Simulation summary

compound & symmetry & system & measured & theory & electron affinity [eV] \\
\hline
BaCu₂SnS₄ (CBTS) & #152 & (10-10) slab, terminated by S over CuS, from the bulk band edges & BaCu2SnS4 (P3121): electron affinity 3.28 eV (film, UPS and inverse photoemission) & HSE06 & 3.54 \\
Ba₂YTaO₆ (barium yttrium tantalate) & #225 & (110) slab, terminated by 2 O over Ba₂YTaO₂, from the bulk band edges & - & HSE06 & 1.61 \\